DFT results

r²SCAN0 run on MgTiIrAl (F-43m), biaxial ε∥ = +1.6%, (001) plane finished: calculated smallest direct gap = 2.638 eV
B1WC run on Cs2Na2Mg4SbAs3 (I4mm), biaxial ε∥ = -3.6%, (001) plane finished: calculated smallest direct gap = 1.577 eV
HSE run on CdHgZn2S4 (Cm), at p = 4 GPa finished: calculated smallest direct gap = 2.147 eV
mBJ run on Ag2Cd2In2TeSe5 (P1), using the Ag2Zn2In2TeSe5 cell parameters (remark: doubtful: the cells may differ in a second way, such as a distortion that only some of them made, so their differences needn't come from the stated change) finished: calculated smallest direct gap = 0.954 eV
HSE run on Sr2MgTe3 (P-3m1) finished: calculated smallest direct gap = 2.817 eV
WC run on BaScSiF (P4/nmm), biaxial ε∥ = -0.75%, (100) plane finished: calculated smallest direct gap = 0.495 eV
DD-r²SCANH run on LiF, biaxial ε∥ = -1.6%, (110) plane finished: calculated smallest direct gap = 15.70 eV [observed: unstrained LiF (Fm-3m): band gap = 14.2 eV]
HSE run on B3N2P (P3m1) finished: calculated smallest direct gap = 2.754 eV
HSE run on Ga4AlP4As (I-4m2) finished: calculated smallest direct gap = 2.110 eV
HSE run on YInGa2N4 (I-4), biaxial ε∥ = -2.4%, (001) plane finished: calculated smallest direct gap = 2.744 eV
DFT-LDA run on Pb5CdS6 (C2/m) finished: calculated smallest direct gap = 0.780 eV
HSE run on Sr4Ti3O10 (I4/mmm), biaxial ε∥ = -0.5%, (001) plane finished: calculated smallest direct gap = 3.697 eV
HSE run on TiSi2C3 (P6_3mc), +2% axial strain in the [0001] direction finished: calculated smallest direct gap = 2.229 eV
M06-SX run on In2AlP2As (I-4m2), biaxial ε∥ = +1.6%, (001) plane finished: calculated smallest direct gap = 1.774 eV
GW (G₀W₀@r²SCAN) run on Sc2Si4O11 (P-1), using the Al2Si4O11 cell parameters finished: calculated smallest direct gap = 7.361 eV
DFT-LDA run on ZrGeO4 (Cmmm), biaxial ε∥ = +1.6%, (010) plane finished: calculated smallest direct gap = 1.015 eV
DFT-LDA run on wolframite-type ZnWO4 finished: calculated smallest direct gap = 2.810 eV
HSE run on Na2CaHfTe4 (P2/m) finished: calculated smallest direct gap = 0.897 eV
HSE run on PbTi2SnO6 (Amm2), +2.4% biaxial strain in the (001) plane finished: calculated smallest direct gap = 2.297 eV
DSH run on GaAlB2N4 (R3m) finished: calculated smallest direct gap = 5.728 eV
WC run on Ca3NSb (Pm-3m), at p = 3 GPa finished: calculated smallest direct gap = 0.256 eV
r²SCAN+D3(BJ) run on Ag2HSeI (P2_1/m), using the K2HSeI cell parameters (remark: doubtful: a control may not isolate what it is meant to, or may not be quite as described) finished: calculated smallest direct gap = 1.817 eV
r²SCAN run on GeSi5 (Imm2), +3% axial strain in the [001] direction finished: calculated smallest direct gap = 1.363 eV
GGA-PBEsol run on CsRbHCl (R3m), +1.6% biaxial strain in the (0001) plane, other dimensions held finished: calculated smallest direct gap = 3.391 eV